DFT results

AgBiS2 (R-3m) was studied in r2SCAN+D4, where its magnetic moment equals 0.00 μB per atom.
BaPtH6 (R-3m) was studied in r2SCAN+rVV10, where its formation energy equals -0.47 eV per atom.
Within anisotropic Eliashberg theory in PBEsol, D019 Ti3In is found to have a superconducting temperature by anisotropic Eliashberg theory of 0.0 K.
KTlCl2 (Fm-3m) was studied in an optimally tuned hybrid (PBE-based, with a spin-orbit correction), where its theoretical excess of the least direct gap over the band gap, by the optimally tuned hybrid equals 0.55 eV.
Within DFT (PBE), CoBe (Pm-3m) is found to have a largest atomic moment of 0.40 μB, a magnetisation of 0.25 T, a size of the spin polarisation at Fermi level of 59 % and a lead of parallel spins over the best other order of 9 meV per magnetic atom.
Within r2SCAN meta-GGA, ScMoB3 (Cmcm) is found to have a density of 5.79 g/cm³, an energy above competing phases of 40 meV/atom, a cohesive energy of 6.40 eV/atom and a states at Fermi level of 0.18 per eV per atom.
BaZnO2 (Cmcm) was studied in the Bethe-Salpeter equation (on r2SCAN's bands), where its binding energy of the lowest singlet exciton by the Bethe-Salpeter equation equals 0.451 eV, its separation of the lowest singlet from the first that isn't dark equals 288 meV and its height of the lowest singlet exciton above the lowest triplet equals 70.2 meV.
Within HSE06 hybrid DFT, Cs2SBr4 (P4/mmm) is found to have a theoretical least direct gap of 2.83 eV.
MgPtSn (R-3m) was studied in r2SCAN meta-GGA, where its density equals 8.95 g/cm³, its energy above competing phases equals 36 meV/atom, its cohesive energy equals 4.25 eV/atom and its states at Fermi level equals 0.30 per eV per atom.
TlSe-type TlInS2 (I4/mcm) was studied in r2SCAN+rVV10, where its hole mass in the heaviest direction equals 1.84 mₑ, its holes' distance to the next band at their edge equals 1.17 eV, its electrons' least distance to the next band, among the states near their edge equals 1.72 eV, its holes' least distance to the next band, among the states near their edge equals 1.08 eV and its limited density-of-states mass of the electrons equals 0.42 mₑ.
cubic ScN was studied in HSE06 hybrid DFT, where its theoretical least direct gap equals 2.00 eV and its density equals 4.33 g/cm³. As measured, it has a smallest direct gap of 2.1 eV (rock-salt) and a density of 4.21 g/cm³ (cubic, theoretical (fully dense) density).
Within harmonic phonons in HSE06 (as a correction to r2SCAN's), KCuS2 (Cmcm) (element: Cu) is found to have a root-mean-square displacement of Cu along one axis at 0 K by HSE06 of 0.0497 Å and a root-mean-square displacement of Cu along one axis at 298 K by HSE06 of 0.145 Å.
CsTlI3 (Cm) was studied in r2SCAN meta-GGA, where its formation energy equals -0.96 eV per atom.
Within HSE06+D3, Sb2O3 (Cmc21) is found to have a magnetic moment of 0.00 μB per atom.
Within GW (G₀W₀@r2SCAN), CdCN2 (R3m) is found to have a theoretical band gap of 3.69 eV.
Sr2OsN3 (Imm2) was studied in rev-vdW-DF2, where its density equals 7.00 g/cm³, its energy above competing phases equals -16 meV/atom and its states at Fermi level equals 0.07 per eV per atom.
Na2PdBr4 (C2/m) was studied in r2SCAN+rVV10, where its formation energy equals -1.17 eV per atom.
Pb2PoSe (R-3m) was studied in PBEsol, harmonic, where its lowest optical phonon at Γ (negative if imaginary) by PBEsol equals 37 cm⁻¹, its highest phonon at Γ without the LO shift by PBEsol equals 109 cm⁻¹, its lowest phonon among the waves that double the cell (negative if imaginary) by PBEsol equals 23 cm⁻¹, its most imaginary phonon (negative, or 0 if there is none) by PBEsol equals 0 cm⁻¹, its top of the phonon spectrum by PBEsol equals 135 cm⁻¹ and its mean phonon frequency by PBEsol equals 69 cm⁻¹.
Within r2SCAN, from the optical spectrum, CaMg6ZrB4 (P3m1) is found to have a plasma energy of the free electrons of 4.04 eV.
Within r2SCAN meta-GGA, B2 ScIr (Pm-3m) is found to have a volume of 16.6 Å³ per atom. In the lab, it shows a volume of 16.48 Å³/atom (diffraction).
β-AgAlO2 was studied in r2SCAN meta-GGA, where its hole mass in the heaviest direction equals 6.729 mₑ and its holes' distance to the next band at their edge equals 0.00 eV.
RbI3 (Pnma) (temperature: 300) was studied in Boltzmann equation in r2SCAN+rVV10, where its mean lattice thermal conductivity at 300 K by the Boltzmann equation in r2SCAN equals 0.27 W/(m K), its lattice thermal conductivity in its worst direction at 300 K by the Boltzmann equation in r2SCAN equals 0.23 W/(m K) and its ratio of the best direction's lattice thermal conductivity to the worst's at 300 K by the Boltzmann equation in r2SCAN equals 1.34.
Within r2SCAN meta-GGA, AlSeCl (Pnma) is found to have an electronic permittivity by r2SCAN of 3.79.
Within r2SCAN meta-GGA, BaCu2Ga (R-3m) is found to have a phonon-limited resistivity at 300 K of 22.1 μΩ cm.
Within r2SCAN+rVV10, Sc2CoCu (Fm-3m) is found to have a density of 5.46 g/cm³, an energy above competing phases of 39 meV/atom, a cohesive energy of 4.64 eV/atom and a states at Fermi level of 0.52 per eV per atom.
KNO2 (Cm) was studied in r2SCAN meta-GGA, where its volume equals 18.1 Å³ per atom. When KNO2 (Cm) is measured, the volume is 18.41 Å³/atom (diffraction).
Al6B19O30N5 (Cm) was studied in r2SCAN meta-GGA, where its formation energy equals -2.55 eV per atom.
Within r2SCAN meta-GGA, Ag2PbSeI2 (R3m) is found to have a magnetic moment of 0.00 μB per atom.
Zn8Ti3SnO16 (Pm) was studied in r2SCAN meta-GGA, where its formation energy equals -2.17 eV per atom.
Within r2SCAN meta-GGA, Hf2TaN4 (C2/m) is found to have a formation energy of -1.67 eV per atom.
Within r2SCAN+D4, BiBr3 (C2/m) is found to have a magnetic moment of 0.00 μB per atom.
Within r2SCAN meta-GGA, YBiI6 (P-31m) is found to have a highest vibration at Γ, without the longitudinal shift of 185 cm⁻¹, a frequency of the strongest Raman line of 122 cm⁻¹, a scattering efficiency of the strongest Raman line above 50 cm⁻¹ of 1107.5 10⁻⁹ per cm and steradian, a scattering efficiency of all the Raman lines above 50 cm⁻¹, longitudinal ones aside of 2717.6 10⁻⁹ per cm and steradian and a share of the strongest Raman line in the area of all above 50 cm⁻¹, longitudinal ones aside of 41 %.